Simulation summary

We ran HSE06 on AgCd2AlSe4 (space group Cm) and found that its computed lowest direct bandgap is 1.228 eV.

We ran HSEsol on Ba2Mg4NiPt (space group Pm) and found that its computed energy gap is 0.0 eV.

When A15 Cr3Rh (sheared by +4.5% between the [110] and [001] axes) is calculated with r2SCAN, the ⟨d_NN⟩ is 2.358 Å, the smallest first-neighbour distance of rhodium is 2.550 Å and the longest center-to-vertex distance in the Rh coordination polyhedron is 2.586 Å.

We ran MACE-MPA-0 (machine-learned potential) on Ba3ZnTaNbO9 (space group P3m1) and found that its c44 is 48.03 GPa, its Voigt-Reuss-Hill Poisson ratio ν_VRH is 0.304, its polycrystalline P-wave velocity is 5.463 km s⁻¹, its isotropic aggregate V_S is 2.899 km s⁻¹ and its θ_D^el is 397.4 K.

We ran MACE-MPA-0+D3(BJ) (machine-learned potential) on ScHSSe (space group Cmc2_1) and found that its atomic volume is 20 Å^3/atom.

When ScICl (space group P1) is calculated with rev-vdW-DF2, the atomic volume is 28 Å^3/atom.

We ran r2SCAN on vacancy-ordered double perovskite Rb2PtCl6 (+1% biaxial strain parallel to (001), zero out-of-plane strain) and found that its ⟨d_NN⟩ is 2.607 Å, its smallest first-neighbour distance of platinum is 2.336 Å and its longest center-to-vertex distance in the Pt coordination polyhedron is 2.337 Å.

When Ca2Pt2Al (space group Immm) is calculated with PET-OMat-S (machine-learned potential), the K_0 is 78 GPa.

When CrNiF6 (space group R-3) (-3% biaxial strain parallel to (0001), zero out-of-plane strain) is calculated with GAM, the largest on-site spin moment is 2.341 μB, the energy difference ΔE with respect to the unstrained lattice is 6.904 meV/atom and the mean in-plane stress σ_∥ (positive = tensile) is -2.727 GPa.

We ran PET-MAD-S 1.6 (machine-learned potential) on Ba2UP2O10 (space group C2/m) and found that its atomic volume is 16 Å^3/atom. As measured, it has a volume of 15.35 Å³/atom (293 K, diffraction).

When In7As4Sb3 (space group R3) is calculated with HSE06, the formation energy is -0.3 eV atom⁻¹.

We ran PET-OMat-S (machine-learned potential) on AgScS2 (space group P3m1) and found that its modulus of rigidity (Hill average) is 21.27 GPa, its VRH Young's modulus is 57.81 GPa, its c11 is 102.5 GPa, its c12 is 45.04 GPa, its c13 is 53.10 GPa and its c33 is 108.2 GPa.